DFT results

- C10H8Br2Cl2N2Pd (#2), at 0.5 GPa: HSE06+D3(BJ) V/N 13 Å3/atom [measured: C10H8Br2Cl2N2Pd (P-1) at ambient pressure: volume 14.00 Å³/atom (150 K, diffraction)]